InAlGaN3 in Pmn21, #31; HSE06; average volume per atom 12.2 Å³/atom
Cs2Sb2Al2O7 in P-3m1; PBEsol; average volume per atom 19.3 Å³/atom
Ti3InN in C2/m, #12; MACE-MPA-0 (machine-learned potential); average volume per atom 15.1 Å³/atom
MnFe2Ni2 in P4/mmm, #123; PBEsol (remark: doubtful: it relaxed to a cell whose proportions differ from the given one's by over 8%); average volume per atom 10.6 Å³/atom
AgInSbS4 in Imma, #74; PET-OMat-S (machine-learned potential); average volume per atom 23.8 Å³/atom
nickel monoaluminide in P3m1, #156; MACE-MPA-0 (machine-learned potential); average volume per atom 12.8 Å³/atom [observed: NiAl (Pm-3m): volume = 11.96 Å³/atom (diffraction)]
CoPtAl2 in P4/mmm, #123; r2SCAN+rVV10; average volume per atom 12.8 Å³/atom
Pt5Pd in P2/m, #10; PBEsol; average volume per atom 15.1 Å³/atom
RbNa2As in Pmmn, #59; r2SCAN; average volume per atom 31.8 Å³/atom
VPd5 in Cmmm, #65; SevenNet-0 (machine-learned potential); average volume per atom 15.0 Å³/atom
Ta2NiSi2 in C2/m, #12; MACE-MPA-0 (machine-learned potential); average volume per atom 14.0 Å³/atom
HfZr2TiSi4O16 in P-4m2, #115; HSE06; average volume per atom 10.5 Å³/atom
Sn2PbCd2S5 in C2/m, #12; r2SCAN; average volume per atom 23.4 Å³/atom
Tl2VCl6 in Fm-3m, #225; PBEsol; average volume per atom 24.4 Å³/atom
LaYbSeS2 in Cmc21, #36; r2SCAN; average volume per atom 24.7 Å³/atom
Cu2C2N2SeS in Cm, #8; HSE06; average volume per atom 19.1 Å³/atom
Heusler MnCu2In; r2SCAN; average volume per atom 14.7 Å³/atom [observed: volume = 15.02 Å³/atom (diffraction)]
Fe6Pd3PtNi4 in P1, #1; EAM (force field); average volume per atom 12.3 Å³/atom
TiV3N in P4/mmm, #123; r2SCAN; average volume per atom 12.5 Å³/atom
SrCa5Ga4P8 in C2, #5; HSE06; average volume per atom 22.8 Å³/atom
CaAuAl in P-62m, #189; PET-OMAD-S (machine-learned potential); average volume per atom 20.8 Å³/atom
AgSnInSe3 in Cmcm; r2SCAN+rVV10; average volume per atom 24.8 Å³/atom
Au5Cu3Ni in Fmm2, #42; PBEsol; average volume per atom 14.5 Å³/atom
BaRh2Zn2 in I4/mmm, #139; PET-OMat-S (machine-learned potential); average volume per atom 21.2 Å³/atom
MnIr2Ni6 in P-1, #2; r2SCAN (remark: not the ground state); average volume per atom 11.8 Å³/atom
Mn2Ni3 in C2/m, #12; MEAM (force field); average volume per atom 11.5 Å³/atom
Ba5Se2S2Te in Cm, #8; HSE06; average volume per atom 36.4 Å³/atom
CrCo3Rh5 in Imm2; r2SCAN; average volume per atom 13.0 Å³/atom
Pt4Ni3Sn in I4/mmm, #139; PBEsol; average volume per atom 13.9 Å³/atom
Cu4HfZrSe6 in Pm; r2SCAN+D3(BJ); average volume per atom 21.3 Å³/atom
Sr2AgZn in Amm2, #38; PBEsol; average volume per atom 30.3 Å³/atom
Zr3CoSi2 in Pnma, #62; SevenNet-l3i5 (machine-learned potential); average volume per atom 17.8 Å³/atom